[HISS] (11-20)-oriented Ca2SnTe3 surface (space group P-3m1), 4.5 Å thick layer: calculated bandgap energy = 2.92 eV
[HSE] Pt3Cu7 (space group C2/m), (010) surface, 5.6 Å film: calculated bandgap energy = 0.00 eV
[HISS+SOC] (101)-oriented D1a MoNi4 surface, 6.0 Å thick layer: calculated bandgap energy = 0.00 eV [measured: bulk MoNi4 (I4/m): band gap = 0 eV (metallic, no gap)]
[evGW0@PBEsol] CdBr2 (space group P63mc), sheet, 1 layer: calculated bandgap energy = 5.99 eV [measured: bulk CdBr2 (R-3m): band gap = 4.47 eV]
[GGA-PBEsol] Sc2AuGa3 (space group P3m1), (11-20) surface, 6.5 Å film: calculated bandgap energy = 0.00 eV
[HSE] (110)-oriented Ca2PdAu surface (space group Fm-3m), 7.5 Å thick layer: calculated bandgap energy = 0.00 eV
[HSE] (110)-oriented PdSn surface (space group Pnma), 6.6 Å thick layer: calculated bandgap energy = 0.00 eV [measured: bulk PdSn (B31, Pnma): band gap = 0 eV (a metal, no gap)]
[r²SCAN] K2NiF6 (space group Fm-3m): calculated bandgap energy = 2.53 eV
[GGA-PBEsol] SrPdAs (space group Cmcm): calculated bandgap energy = 0.00 eV
[r2SCAN+D3(BJ)-ATM] Na2SrO2 (space group P-3m1), (11-20) surface, 11.2 Å film: calculated bandgap energy = 2.36 eV
[HISS] (311)-oriented Cu3Au-type TiIr3 surface, 6.9 Å thick layer: calculated bandgap energy = 0.00 eV
[HSE] (010)-oriented CrPt5 surface (space group Cmmm), 17.5 Å thick layer: calculated bandgap energy = 0.00 eV
[HSE] Mg2Rh3In (space group P4/mmm): calculated bandgap energy = 0.00 eV
[HSE] (110)-oriented MoRu2Ni2 surface (space group I4mm), 3.7 Å thick layer: calculated bandgap energy = 0.00 eV
[HSE] (100)-oriented LaGaAl3 surface (space group I4mm), 10.6 Å thick layer: calculated bandgap energy = 0.00 eV
[r²SCAN] (110)-oriented Zr2MoAu surface (space group P4/mmm), 4.8 Å thick layer: calculated bandgap energy = 0.00 eV